Simulation summary

| Crystal | Space group | Method | Remark | Net magnetic moment [μB/atom] | experimental value |
|---|---|---|---|---|---|
| YMnScGaO₆ | P31m | r2SCAN meta-GGA | the magnetic order is undecided | 0.13 | - |
| NdTb₂O₅ | R-3m | r2SCAN meta-GGA | 4f moments left out | 0.12 | - |
| ZnMnN₂ | P1 | r2SCAN meta-GGA | - | 0.00 | - |
| RbCuCoO2 | P2/c | r2SCAN+U | - | 0.00 | - |
| LaY₂GaO₆ | Ibca | r2SCAN meta-GGA | - | 0.00 | - |
| Hf₂MoO₇ | Cc | r2SCAN+rVV10 | - | 0.00 | - |
| Nb₄Fe₇Ge | P-3m1 | r2SCAN meta-GGA | - | 0.00 | - |
| SrCo₂Rh₃ | P6/mmm | r2SCAN meta-GGA | - | 0.00 | - |
| Zn₂MoSiN₄ | Pm | r2SCAN meta-GGA | - | 0.00 | - |
| Fe₃NS₂ | I-4m2 | r2SCAN meta-GGA | the magnetic order is undecided | 0.00 | - |
| BiAuO2 | P21/m | r2SCAN meta-GGA | - | 0.00 | - |
| HfTa₂W₂B₄C₃ | P-6m2 | DFT (PBEsol) | - | 0.00 | - |
| La2MgNiO5 | P-6m2 | r2SCAN+U | - | 0.00 | - |
| TiO(SO₃) | P2₁2₁2₁ | r2SCAN+U+rVV10 | - | 0.00 | - |
| LiTi2Fe2Rh4Ge3 | P-3m1 | DFT (PBEsol) | - | 0.00 | - |
| Fe3Se4 | C2/m | r2SCAN meta-GGA | - | 0.00 | saturation moment per atom = 0.09857 μB (experimental value quoted from Adachi 1961) |